Simulation summary

Formula	Symmetry	System	Functional	Remark	Result	measured
CuGeAsSe	R3m	neutral Cu antisite on the As site (Cu_As), 28-atom supercell, referenced to the pure elements	optB86b-vdW	doubtful: it includes the strain energy of another functional's geometry	ΔEf 0.9 eV	-
RaCd2P2 (11-20)	P-3m1	slab thickness = 4.4 Å	N12-SX	-	ionisation energy 3.9 eV	-
In3Al5N7P	P3m1	neutral In antisite on the Al site (In_Al) (site 5 of 5), supercell size: 48 atoms	HSE06 hybrid DFT	-	near-Fermi-level density of states (DOS, window half-width ≈ 0.4 eV) 0.085 states/eV per atom	-
Ta2Pt3S2Se8	P-1	substitutional Sb impurity at the Ta site (Sb_Ta), substituted fraction x = 1/4	SOGGA11	doubtful: it includes the strain energy of another functional's geometry	energy of substitution 2.0 eV	-
epsilon-Fe5Al8	-	substitutional Sc impurity at the Fe site (Sc_Fe) (12-fold site), substituted fraction x = 1/10	PBEsol+DMFT	-	largest persistent d-electron local moment in the paramagnet 1.383 μB; largest instantaneous d-electron local moment 2.130 μB	-
Ni3Fe	P4/mmm	(110) surface, 7.0 Å film	HSE12s	-	total magnetic moment per atom 1.5 Bohr magnetons per atom	-
ScRu4Sn6	I-42m	-	DFT (PBEsol)	-	volume 20 Å³ per atom	-
Fr2NiCl6 (110)	Fm-3m	slab thickness = 3.6 Å	HISS+SOC	-	electron affinity (EA) 5.1 eV	-
CaLa4Te5	I4/m	neutral interstitial N (N_i), supercell size: 30 atoms	DFT (PBEsol)	-	near-Fermi-level density of states (DOS, window half-width ≈ 0.4 eV) 0.511 states/eV per atom	-
BaSrNH	Cm	-	DFT (PBEsol)	-	formation energy -0.6 eV/atom	-
Co4NiCu	R3	substitutional Al impurity at the Co site (Al_Co) (next to 6 Co, 3 Cu and 3 Ni), substituted fraction x = 1/16	BLYP	doubtful: it includes the strain energy of another functional's geometry	energy of substitution -1.1 eV	-
Ti2Ru3Ni2Al3 (110)	C2/m	slab thickness = 8.0 Å	SCAN+rVV10	doubtful: it includes the strain energy of another functional's geometry	specific surface energy 2.8 J m⁻²	-
MgCd5S6	R3	substitutional Sb impurity at the S site (Sb_S) (site 4 of 4), 4.17% Sb substitution	SOGGA	-	total spin moment ms of the cell 0.996 μB; maximum spin magnetic moment on a single atom 0.205 μB	-
HfTiN2	C2/m	(100) surface, 9.3 Å film	DFT (PBEsol)	-	calculated band-gap energy 0.0 eV	-
ZrPdBi	Pmma	-	r2SCAN+D3(BJ)	-	cell parameter a 4.267 Å; b 3.240 Å; lattice parameter c 10.33 Å; ρ 9.455 g/cm^3; average nearest-neighbor distance ⟨dNN⟩ 2.759 Å; avg. distance from Pd to its 9 NNs 2.805 Å	-
Cu6InSn	P-6m2	-	r2SCAN meta-GGA	-	volume 14 Å³ per atom	-
In5P3S3	Pm	substitutional Zn impurity at the In site (Zn_In) (next to 1 P and 3 S), substituted fraction x = 1/15	HSE06 hybrid DFT	-	calculated E_gap (HOMO-LUMO) 1.079 eV; total spin moment ms of the cell 1 μB; maximum spin magnetic moment on a single atom 0.366 μB	-
Ga4AlSb5 (100)	I-4	slab thickness = 9.7 Å	HSE06 hybrid DFT	-	calculated smallest valence-to-conduction band gap at the same k-point 1.215 eV	Al0.2Ga0.8Sb (alloy, F-43m): band gap = 0.94 eV (300 K, cast ingot, p-type 8.6e17 to 2.8e18 cm-3, optical)
Mn2GeI6	P-31m	neutral interstitial Cu (Cu_i), supercell size: 27 atoms	r2SCAN+rVV10	not the ground state	largest displacement magnitude among host-lattice atoms 0.373 Å	-
La5CoAu2	Pbam	-	vdW-DF-cx	doubtful: it includes the strain energy of another functional's geometry	formation energy -0.4 eV/atom	-
L10 VIr	P4/mmm	-	PBEsol+DMFT	-	largest persistent d-electron local moment in the paramagnet 0.321 μB; largest instantaneous d-electron local moment 1.872 μB; quasiparticle mass enhancement factor m*/mb 1.277	-
Mo4AlGeC2	P-6m2	-	r2SCAN meta-GGA	-	cell parameter a 3.074 Å; lattice parameter c 13.00 Å	-
MgO8Cl2	P21/c	substitutional N impurity at the O site (N_O) (site 4 of 4), substituted fraction x = 1/32	WC	doubtful: it includes the strain energy of another functional's geometry	energy of substitution 4.1 eV	-
Sc2IrAl (110)	P4/mmm	slab thickness = 7.0 Å	HSE06 hybrid DFT	-	calculated band-gap energy 0.0 eV	-
KLi6IrO6	R-3m	-	r2SCAN+D3(BJ)-ATM	-	near-Fermi-level density of states (DOS, window half-width ≈ 0.4 eV) 0.235 states/eV per atom; spin polarization around the Fermi energy -96.81 %; maximum spin magnetic moment on a single atom 1.031 μB	-
MgZn2O3	P-3m1	-	AM05	-	calculated band-gap energy 2.0 eV	MgZn2O3 (alloy, P63mc): band gap = 3.99 eV (film, optical transmission)
TaIrSi	Pnma	-	rSCAN	-	near-Fermi-level density of states (DOS, window half-width ≈ 0.4 eV) 0.302 states/eV per atom	-
Co9Se8	I4/mmm	neutral Co vacancy (7-fold site), 34-atom cell	r2SCAN meta-GGA	-	near-Fermi-level density of states (DOS, window half-width ≈ 0.4 eV) 0.547 states/eV per atom	-
CoCu4	-	(0001) film, about 10 Å thick ({111} on the underlying cubic axes), with Ag for the outermost Cu	r2SCAN meta-GGA	doubtful	WF 4.7 eV	-
Rb2Li2ZnCdSe4	C222	-	SCAN+rVV10	-	harmonic average of the effective mass of holes over crystal directions 0.685 m_e	-
BaInSb (100)	Pnma	slab thickness = 8.2 Å	HSEsol	-	WF 3.4 eV	-
ScAg8	I4/mmm	-	DFT (PBEsol)	-	bulk modulus B 113 GPa	-